{"formula": "intermetallic Mn3FeZn2Al2", "sg": "Fmmm, No. 69", "xc": "PBEsol+DMFT", "theoretical band gap [eV]": 0.00}
{"formula": "Au2In2Sb (gold indium antimonide)", "sg": "P3m1, No. 156", "case": "at p = 1 GPa", "xc": "PET-OMAD-S (machine-learned potential)", "volume [Å³ per atom]": 23.4}
{"formula": "Ga7AlTe3Se5", "sg": "P3m1", "case": "-0.75% biaxial strain in the (0001) plane", "xc": "r2SCAN+D3(BJ)", "volume [Å³ per atom]": 26.4}
{"formula": "TiCr2", "sg": "Fd-3m", "case": "-2.4% uniaxial strain along [111]", "xc": "r2SCAN meta-GGA", "remark": "doubtful: the k-mesh, or the interpolation on it, may be too coarse", "density of states within about 0.2 eV of the Fermi level [states/eV per atom]": 0.493}
{"formula": "intermetallic La2Pd3Au4", "sg": "Fmmm, No. 69", "case": "-2% (100) biaxial strain", "xc": "SOGGA", "density of states within about 0.2 eV of the Fermi level [states/eV per atom]": 0.406}
{"formula": "intermetallic SrMnAl6", "sg": "P4/mmm, No. 123", "xc": "r2SCAN meta-GGA", "theoretical band gap [eV]": 0.00}
{"formula": "GaIn3N3Sb", "sg": "P3m1, No. 156", "case": "fixed In3AlN3Sb cell", "xc": "r2SCAN+rVV10", "density of states within about 0.2 eV of the Fermi level [states/eV per atom]": 0.187}
{"formula": "C26H10N4S4", "sg": "P-1", "xc": "rVV10", "remark": "doubtful", "hole mass (harmonic mean over directions) [m_e]": 3.062}
{"formula": "YScInN3 (yttrium scandium indium nitride)", "sg": "Imm2, No. 44", "case": "+1.5% strain along the [001] axis, no transverse cell relaxation", "xc": "MS2", "energy relative to the unstrained cell [meV/atom]": 2.623, "uniaxial stress, positive in tension [GPa]": 5.036}
{"formula": "BaCd3O4 (barium cadmium oxide)", "sg": "Cmmm, No. 65", "xc": "r2SCAN+rVV10", "remark": "doubtful: it includes the strain energy of another functional's geometry", "formation energy [eV per atom]": -1.62}
{"formula": "BaZrSe3 (barium zirconium selenide)", "sg": "I4/mcm, No. 140", "xc": "AM05", "volume [Å³ per atom]": 27.7}
{"formula": "CrNi6Si (chromium nickel silicide)", "sg": "P4/mmm, No. 123", "xc": "MS0", "remark": "doubtful", "volume [Å³ per atom]": 10.6}
{"formula": "Pd6BBi2", "sg": "Fm-3m, No. 225", "xc": "PET-OMat-S (machine-learned potential)", "remark": "without LO-TO splitting", "highest zone-center phonon frequency [cm⁻¹]": 490}
{"formula": "Mg2Ge2SbPAs2", "sg": "P1, No. 1", "xc": "r2SCANh", "theoretical smallest direct gap [eV]": 1.520}
{"formula": "RbTiBr3", "sg": "P63/mmc", "case": "-2.4% biaxial strain in the (11-20) plane", "xc": "DFT (PBEsol)", "theoretical band gap [eV]": 0.00}
{"formula": "CrS (chromium sulfide)", "sg": "P6_3/mmc, No. 194", "xc": "DFT (PBEsol)", "remark": "not the ground state", "bulk modulus [GPa]": 92}
{"formula": "PCl2", "sg": "P-1, No. 2", "xc": "PET-OMAD-S+D3(BJ) (machine-learned potential)", "lowest optical phonon at the zone centre (negative if imaginary) [cm⁻¹]": 68.78}
{"formula": "SnInAl2Cu2Sc2", "sg": "Cmmm, No. 65", "case": "+0.75% (100) biaxial strain", "xc": "HSE06 hybrid DFT", "theoretical band gap [eV]": 0.00}
{"formula": "intermetallic RuNiCu5Al", "sg": "Pmm2, No. 25", "case": "at p = 4 GPa", "xc": "r2SCAN meta-GGA", "longest distance from Al to its first shell of neighbours [Å]": 2.598, "change in volume [%]": -2.093}
{"formula": "Cs3Rb3Bi2", "sg": "P3m1", "case": "+0.8% biaxial strain in the (0001) plane", "xc": "HSE06 hybrid DFT", "lattice constant a [Å]": 6.609, "lattice constant c [Å]": 11.93, "density [g/cm³]": 3.950, "mean distance to the nearest neighbour [Å]": 3.883, "shortest distance from Cs to its first shell of neighbours [Å]": 3.933, "longest distance from Cs to its first shell of neighbours [Å]": 4.337}
{"formula": "Ba2ScTaO6 (barium scandium tantalum oxide)", "sg": "P4/mmm, No. 123", "expt.": "Ba2ScTaO6 (Fm-3m): band gap = 4.66 eV (powder, diffuse reflectance)", "xc": "DFT-LDA", "theoretical band gap [eV]": 0.98}
{"formula": "intermetallic CoRh4", "sg": "I4/m, No. 87", "case": "fixed IrRh4 cell", "xc": "DFT (PBEsol)", "density of states within about 0.2 eV of the Fermi level [states/eV per atom]": 1.448, "spin polarisation near the Fermi level [%]": -3.54, "shear modulus (Hill average) [GPa]": 129.6, "Young's modulus (Hill average) [GPa]": 323.0, "elastic constant C11 [GPa]": 362.9, "elastic constant C12 [GPa]": 124.9}
{"formula": "C7H8N4O", "sg": "P2_1, No. 4", "xc": "r2SCAN+D3(BJ)", "bulk modulus [GPa]": 12}
{"formula": "Cd2InSbO6", "sg": "R3", "case": "+2.25% uniaxial strain along [0001]", "xc": "r2SCAN meta-GGA", "energy relative to the unstrained cell [meV/atom]": 2.604, "uniaxial stress, positive in tension [GPa]": 3.198}
{"formula": "B2 NiMn", "sg": "Pm-3m, No. 221", "xc": "DFT (PBEsol)", "net magnetic moment [μB per atom]": 2.15}
{"formula": "Cu2SiS2Te", "sg": "Imm2, No. 44", "case": "fixed Cu2GeS2Te cell", "xc": "r2SCAN meta-GGA", "elastic Debye temperature [K]": 325.5}
{"formula": "α-CF4", "sg": "C2/c", "case": "at 1 GPa", "xc": "GLLB-SC", "theoretical smallest direct gap [eV]": 16.17}
{"formula": "Ti3Hf3GeSi2", "sg": "P-62m, No. 189", "xc": "PET-OMat-S (machine-learned potential)", "volume [Å³ per atom]": 17.5}
{"formula": "KPuCO5", "sg": "P63/mmc", "xc": "HSE06 hybrid DFT", "largest spin moment on one atom [μB]": 3.257}
{"formula": "intermetallic LaAg2Ga2", "sg": "I4/mmm, No. 139", "xc": "SCAN+rVV10", "formation energy [eV per atom]": -0.51}
{"formula": "C23H12F3NO6Te4", "sg": "P-1, No. 2", "xc": "MS-B86bl", "remark": "doubtful", "mean electron effective mass [electron masses]": 3.86}
{"formula": "Zn7CuO8 (zinc copper oxide)", "sg": "P4/mmm, No. 123", "case": "+2% (110) biaxial strain", "xc": "SevenNet-l3i5 (machine-learned potential)", "volume [Å³ per atom]": 10.3}